Computed values

crystal	symmetry	system	observed	theory	remark	calculated min. direct gap [eV]
rhombohedral Ni$_{2}$TiHfSi$_{2}$	R3m, no. 160	(0001) plane strained biaxially by -1%	-	DD-r2SCANH	-	1.439
monoclinic Zn$_{6}$HgCdTe$_{8}$	Cm, no. 8	uniaxial strain ∥ [010]: -1.5%	-	HSE06	-	1.474
orthorhombic Hg$_{2}$KF$_{5}$	Immm, no. 71	-	-	DSH	-	5.934
monoclinic C$_{22}$H$_{12}$S$_{2}$	P2$_{1}$, no. 4	applied [010]–[100] shear of +3%	-	B3PW91	doubtful: the cells may differ in a second way, such as a distortion that only some of them made, so their differences needn't come from the stated change	2.446
RbK4AgAs2	R-3m	-	-	r2SCAN0	-	2.372
triclinic Al$_{4}$Na$_{4}$As$_{3}$P	P1, no. 1	-	-	HSE06	-	1.237
tetragonal WZn$_{3}$N$_{4}$	I-42m, no. 121	-	-	HSE06	-	3.493
CHI3	P63	at 3 GPa	-	rVV10	-	1.658
cubic GeTe	Fm-3m	at 2 GPa	-	WC	-	0.215
monoclinic Sc$_{4}$TeSe$_{5}$	C2, no. 5	uniaxial strain ∥ [100]: +3.6%	-	DD-RSH-CAM	-	1.962
monoclinic Y$_{4}$SiO$_{8}$	C2/m, no. 12	-	-	mBJ	-	5.232
chalcopyrite AlAgSe$_{2}$	I-42d, no. 122	-	band gap = 2.55 eV	r²SCAN	-	1.713